First-principles data

Sc6C2SeS3 [C2/m] by DFT (r2SCAN) -> optical absorption per unit volume of a small spherical particle in water between 400 and 700 nm 9.8 μm²/μm³, optical absorption per unit volume of a small spherical particle in water between 700 and 1350 nm 14 μm²/μm³
CsCu₂GeF₈ [C2/m, no. 12] by DFT (r2SCAN) -> total magnetic moment per atom 0.1 μB per atom
GdCrO4 [I4122] by r2SCAN+U -> me* 3.80 m0
Mn(O2)2 [P2/m] by DFT (r2SCAN) -> minimum O–O interatomic distance 1.33 Å, minimum Mn–O interatomic distance 1.89 Å
ScHfFe4 [F-43m] by DFT (r2SCAN) -> optical absorption per unit volume of a small spherical particle in water between 400 and 700 nm 14 μm²/μm³, optical absorption per unit volume of a small spherical particle in water between 700 and 1350 nm 4.1 μm²/μm³
BiNi₂SbO₆ [R3, no. 146] by r2SCAN+U shifted to the HSE06 gap -> energy at which direct absorption first reaches 1 per micrometre 3.75 eV, computed absorption onset relative to the band gap 0.14 eV, energy at which direct absorption first reaches 10 per micrometre 3.97 eV, direct optical absorption coefficient α at λ = 589 nm 0.00 per μm, photovoltaic efficiency limit of a 0.5 μm film from direct optical transitions 0.4 %
Ca₂Rh₃IrSi₄ [P4̄m2, no. 115] by DFT (r2SCAN) -> Ca 3d PDOS at EF (states/eV/Ca atom) 0.34, Rh 4d PDOS at EF (states/eV/Rh atom) 0.42, Ir 5d PDOS at EF (states/eV/Ir atom) 0.24, Si 3p PDOS at EF (states/eV/Si atom) 0.40
ThSnI₆ [P3̄1c, no. 163] by hybrid DFT (HSE06) -> computed Eg 2.3 eV
beta-BaB₂O₄ by r2SCAN with spin–orbit coupling -> bandgap (r2SCAN, SOC included) 5.46 eV; vs experiment: band gap = 6.2 eV (direct)
Li₂PbTiCl₈ [P1̄, no. 2] by r2SCAN+rVV10 -> E_f -1.8 eV per atom
RbCoPaS₃ [Cmcm, no. 63] by DFT (r2SCAN) -> minimum Co–S interatomic distance 2.28 Å, minimum Pa–S interatomic distance 2.69 Å, minimum Rb–S interatomic distance 3.32 Å
Zr₃O [P6₃22, no. 182] by DFT (r2SCAN) -> unscreened Drude ħω_p 2.44 eV, smallest principal Drude plasma energy ħω_p 1.86 eV, lowest-energy plasmon 8.87 eV, fraction of incident sunlight absorbed by an opaque specimen 45 %, daylight transmittance of a 10 nm film 20 %, spectral extent of optical hyperbolicity 0.00 eV
CsRbVS₃ [C2/m, no. 12] by r2SCAN+rVV10 -> S 3p orbital occupancy per atom 4.8, occupied S 3p band center relative to the valence band maximum -2.80 eV
Li₂O₂ [P6̄m2, no. 187] by DFT (r2SCAN) -> dE_g/dP 5.2 meV/GPa, computed dE_g/d ln V -0.42 eV, computed dE_g^dir/d ln V -1.51 eV, bulk modulus 80.5 GPa; vs experiment: Li2O2 (P63/mmc): bulk modulus = 94.77 GPa (powder, synchrotron XRD in a diamond anvil cell to 57 GPa)
C14H14CoN2O8 [P-1] by r2SCAN+rVV10 shifted to the HSE06 gap -> 589 nm refractive index along an indicatrix axis inclined at 25° to b 1.56, real part of the refractive index at 589 nm with the electric field 33° off the a axis 1.86, refractive index at 589 nm at 22° to the c axis 2.43
Gd₂Cu(SeO₃)₄ [P2₁/c, no. 14] by DFT (r2SCAN) -> effective electron mass in the c direction 3.9 m0, me*[010] 6.1 m0
SrCaGe₂N₄ [I4̄, no. 82] by DFT (r2SCAN) -> mh* (ab plane) 2.6 m0, m*h,∥c 0.57 m0
Li2PdPtH6 [R-3] by DFT (r2SCAN) -> resistivity × MFP, worst axis 16.5 ×10⁻¹⁶ Ω m²
Sn₃Ge₂Te₆ [R3̄m, no. 166] by r2SCAN+rVV10 -> density of states at the Fermi energy 0.46 per eV per atom
ZrVO₄ [I4₁md, no. 109] by hybrid DFT (HSE06) -> largest unsigned sphere-projected magnetic moment among vanadium sites 0.80 μB
Ti₂Ni₂SnSb [I4̄2d, no. 122] by DFT (r2SCAN) -> L* 76, CIE 1976 a* coordinate 1, CIE b* 0.00, colour coordinate C* (CIELAB) 1
C₂₀H₃₂Cl₂MnN₄O₁₂ [P1̄, no. 2] by r2SCAN+rVV10 -> minimum H–O interatomic distance 0.97 Å, minimum H–C interatomic distance 1.08 Å, minimum N–O interatomic distance 1.30 Å, minimum C–C interatomic distance 1.37 Å, minimum H–Cl interatomic distance 2.10 Å, minimum Mn–O interatomic distance 2.14 Å
V2AuGa [P4/nmm] by DFT (r2SCAN) -> unscreened Drude ħω_p 1.75 eV, smallest principal Drude plasma energy ħω_p 0.81 eV, lowest-energy plasmon 14.08 eV, fraction of incident sunlight absorbed by an opaque specimen 47 %, daylight transmittance of a 10 nm film 17 %, spectral extent of optical hyperbolicity 0.00 eV
NiRhPdSn [I4̄m2, no. 119] by DFT (r2SCAN) -> nickel electric field gradient (Vzz) -3.52 ×10²¹ V/m², (Vxx − Vyy)/Vzz at the Ni site 0.37, Ni quadrupolar coupling magnitude 13.8 MHz, highest nuclear quadrupole resonance frequency of nickel 7.04 MHz, rhodium electric field gradient (Vzz) 4.06 ×10²¹ V/m², (Vxx − Vyy)/Vzz at the Rh site 0.07
SrNiPuS₃ [Cmcm, no. 63] by DFT (r2SCAN) -> absolute local spin moment on Ni including SOC 0.64 μB, absolute local spin moment on Pu including SOC 4.26 μB, net spin moment with SOC 3.85 μB per formula unit
RbPtSi [Cmce, no. 64] by DFT (r2SCAN) -> average volume of rubidium atoms by Bader partitioning 30.0 Å^3, average volume of platinum atoms by Bader partitioning 37.5 Å^3, average volume of silicon atoms by Bader partitioning 19.6 Å^3
SrAu₃ [Pnma, no. 62] by DFT (r2SCAN) -> interband ε2 at 3 eV 8.3, interband ε2 at 5 eV 4.9
Ca2ZrSnO6 [R3] by DFT (r2SCAN) -> average volume of calcium atoms by Bader partitioning 12.1 Å^3, average volume of zirconium atoms by Bader partitioning 10.0 Å^3, average volume of tin atoms by Bader partitioning 9.8 Å^3, average volume of oxygen atoms by Bader partitioning 14.2 Å^3
LaYNiRh [Amm2, no. 38] by DFT (r2SCAN) -> Bader partial charge averaged over La sites 1.21 e, Bader partial charge averaged over Y sites 1.56 e, Bader partial charge averaged over Ni sites -1.14 e, Bader partial charge averaged over Rh sites -1.63 e
ClO2 [Pbca] by hybrid DFT (HSE06) -> computed Eg 1.5 eV
MgRh₆Zn [C2/m, no. 12] by DFT (r2SCAN) -> free-carrier plasma frequency 4.01 eV, rms band velocity at the Fermi level 3.58 ×10⁵ m/s, interconnect figure of merit ρλ 12.1 ×10⁻¹⁶ Ω m², smallest intraband plasma frequency 3.18 eV, maximum Drude plasma frequency 4.38 eV, ρλ product along the best axis 11.3 ×10⁻¹⁶ Ω m²
TaCuGa [Amm2, no. 38] by DFT (r2SCAN) -> Ta 5d PDOS at EF (states/eV/Ta atom) 0.67, Cu 3d PDOS at EF (states/eV/Cu atom) 0.13, Ga 4s PDOS at EF (states/eV/Ga atom) 0.019, Ga 4p PDOS at EF (states/eV/Ga atom) 0.096